| formula | symmetry | case | observed | method | remark | result |
|---|---|---|---|---|---|---|
| Si-III | - | - | volume = 18.26 Å³/atom (diffraction) | DFT (PBE) | - | average volume per atom 18.5 Å³ per atom |
| titanium molybdenum nitride (TiMoN) | No. 43 | - | - | optB86b-vdW | doubtful: it includes the strain energy of another functional's geometry | energy per atom referenced to the Imma atomic arrangement 0.115 meV per atom |
| 3R-CaSi<sub>2</sub> | - | - | - | DFT (r2SCAN) | - | softest optical mode frequency at q = 0 (negative if unstable) 169.7 cm⁻¹ |
| VSnS<sub>2</sub>Se<sub>2</sub> | - | isolated sheet | - | DFT (LDA) | doubtful | work function 5.62 eV |
| hafnium tungsten titanium oxide (HfWTi<sub>2</sub>O<sub>8</sub>) | No. 21 | - | - | DFT (r2SCAN) | - | electronic density of states near the Fermi level (within about 0.4 eV) 0.327 states/eV per atom; spin polarization ratio near the Fermi energy 86.52 %; maximum local spin moment 0.848 Bohr magnetons |
| strontium silver zirconium selenide (SrAg<sub>2</sub>ZrSe<sub>4</sub>) | No. 35 | - | - | DFT (PBE) | - | E<sub>f</sub> -1.01 eV atom⁻¹ |
| ordered In<sub>0.5</sub>Ga<sub>0.5</sub>Te | No. 23 | - | - | DFT (PBE) | - | unit-cell parameter a 7.006 Å; lattice constant b 8.395 Å; c 8.490 Å; crystal density 5.850 g cm⁻³; mean distance to the closest neighbouring atom 2.911 Å; shortest Ga–neighbor distance in the first coordination shell 2.693 Å |
| lead titanium tin oxide (Pb<sub>2</sub>TiSnO<sub>6</sub>) | No. 123 | - | - | revPBE | - | calculated E<sub>g</sub> 1.90 eV |
| titanium tantalum aluminum carbide (TiTaAlC) | No. 164 | +3% biaxial strain in the (0001) plane, other dimensions held | - | DFT (PBEsol) | - | calculated E<sub>g</sub> 0.00 eV |
| S | No. 152 | - | S (amorphous, glassy): Poisson's ratio = 0.379 (273 K) | r2SCAN+D3(BJ)-ATM | - | second-order elastic constant C<sub>13</sub> 9.65 GPa; second-order elastic constant C<sub>33</sub> 127.6 GPa; second-order elastic constant C<sub>44</sub> 8.04 GPa; Poisson's ratio ν<sub>H</sub> in the Hill approximation 0.279 |
| AlInGa₂O₆ | P-3m1, no. 164 | under biaxial strain of +1% in the (0001) plane | - | GW (G0W0 from PBE) | - | calculated smallest direct gap 3.772 eV |
| InGa<sub>3</sub>Se<sub>3</sub>S | No. 156 | +1.6% biaxial strain in the (0001) plane, other dimensions held | - | DFT (LDA) | - | calculated smallest direct gap 0.388 eV |
| cubic perovskite BaTiO<sub>3</sub> | - | +2.4% biaxial strain in the (111) plane | unstrained BaTiO3 (Pm-3m): volume = 13.14 Å³/atom (298 K, diffraction) | PET-OMat-S (machine-learned potential) | - | average volume per atom 13.6 Å³ per atom |
| spinel Lu<sub>2</sub>MnS<sub>4</sub> | - | +1.5% uniaxial strain along [110], other dimensions held | - | DFT (PBEsol) | - | mean distance to the closest neighbouring atom 2.481 Å; shortest S–neighbor distance in the first coordination shell 2.408 Å; longest S bond length in the first coordination shell 2.662 Å |
| wurtzite InAs | No. 186 | - | InAs (F-43m): volume = 27.79 Å³/atom (diffraction) | PET-OMat-S+D3(BJ) (machine-learned potential) | - | average volume per atom 28.6 Å³ per atom |
| Sn5Se2Te3 | R-3m | - | - | PET-OMat-S (machine-learned potential) | - | second-order elastic constant C<sub>44</sub> 37.49 GPa; Poisson's ratio ν<sub>H</sub> in the Hill approximation 0.282; aggregate compressional wave velocity V<sub>P</sub> 3.321 km s⁻¹; v<sub>t</sub> (polycrystal) 1.829 km s⁻¹; Debye temperature from elastic constants 193.8 K |
| AuAsSSe | No. 38 | at 1 GPa | - | DFT (LDA) | - | electronic density of states near the Fermi level (within about 0.2 eV) 0.233 states/eV per atom; average electron speed at the Fermi level 6.204 10⁵ m/s |
| A15 Nb<sub>3</sub>Ga | No. 223 | - | - | BLYP | - | E<sub>f</sub> -0.10 eV atom⁻¹ |
| tungsten selenide (WSe<sub>2</sub>) | No. 194 | on the lattice of WS2 | - | rev-vdW-DF2 | - | mean distance to the closest neighbouring atom 2.512 Å; average Se-site bond length (3 nearest neighbors) 2.512 Å |
| lithium zirconium sulfide (LiZr<sub>2</sub>S<sub>4</sub>) | No. 12 | - | - | vdW-DF-cx | - | calculated E<sub>g</sub> 0.00 eV |
| Ba2SrTi3O9 | Cmmm | -2% biaxial strain in the (001) plane | - | DFT (r2SCAN) | - | calculated E<sub>g</sub> 2.19 eV |
| InAl<sub>2</sub>As<sub>2</sub>Sb | No. 44 | - | - | DFT (PBEsol) | without LO-TO splitting | highest Γ-point phonon frequency 343 cm⁻¹ |
| B1 TaC | - | +1% uniaxial strain along [111] | - | PET-MAD-S 1.6 (machine-learned potential) | - | strain energy E<sub>s</sub> 0.786 meV per atom; σ<sub>uniaxial</sub> (tensile > 0) 2.331 GPa |
| ordered Cd<sub>0.5</sub>Zn<sub>0.5</sub>Te | No. 156 | - | - | hybrid DFT (HSE06) | - | calculated E<sub>g</sub> 1.46 eV |
| manganese boride (MnB<sub>4</sub>) | No. 71 | spins alternating (110) planes | - | DFT (LDA) | - | net spin moment 0.00 Bohr magnetons per atom |
| intermetallic PtIn<sub>4</sub> | No. 229 | - | - | RPBE | - | E<sub>f</sub> -0.10 eV atom⁻¹ |
| KAsCO | No. 160 | - | - | DFT (LDA) | doubtful: the cell is unstable against strain in DFT | second-order elastic constant C<sub>11</sub> 15.53 GPa; second-order elastic constant C<sub>12</sub> 13.79 GPa; second-order elastic constant C<sub>13</sub> 9.05 GPa; second-order elastic constant C<sub>33</sub> 13.50 GPa; second-order elastic constant C<sub>44</sub> -16.87 GPa |
| barium oxide (BaO) | No. 129 | on the lattice of PbO | unstrained BaO (phase not stated): band gap = 3.98 eV (2 K, direct, at X) | r2SCAN+rVV10 | - | calculated E<sub>g</sub> 2.90 eV |
| MgZn5S5Te | P3m1 | - | - | MACE-MPA-0 (machine-learned potential) | - | second-order elastic constant C<sub>44</sub> 12.80 GPa; Poisson's ratio ν<sub>H</sub> in the Hill approximation 0.345; aggregate compressional wave velocity V<sub>P</sub> 4.548 km s⁻¹; v<sub>t</sub> (polycrystal) 2.213 km s⁻¹; Debye temperature from elastic constants 264.0 K |
| tungsten zirconium selenide (WZrSe<sub>4</sub>) | No. 187 | - | - | GFN1-xTB (tight binding) | - | B<sub>0</sub> 50 GPa |
| Sn3GeO8 | Immm | - | - | PET-MAD-S 1.6 (machine-learned potential) | - | average volume per atom 11.4 Å³ per atom |
| scandium aluminum nitride (Sc<sub>5</sub>AlN<sub>6</sub>) | No. 12 | +1% biaxial strain in the (001) plane | - | DFT (PBE) | - | strain energy E<sub>s</sub> 2.983 meV per atom; ⟨σ<sub>∥</sub>⟩ (tension positive) 4.588 GPa |